First-principles data

| Crystal | Symmetry | System | Functional | Volume [Å³ per atom] | observed |
|---|---|---|---|---|---|
| Mg4STe2Se | Pm | - | r2SCAN | 29 | - |
| LuRu | Pm-3m | - | PBEsol | 18 | volume = 18.45 Å³/atom (diffraction) |
| monoclinic SnPb5Te6 | C2/m, monoclinic | (100) biaxial strain, ε = +1.5% | r2SCAN+rVV10 | 34 | - |
| rhombohedral ordered AlAs0.2Sb0.8 | R3m, rhombohedral | under 2 GPa pressure | PBEsol | 27 | - |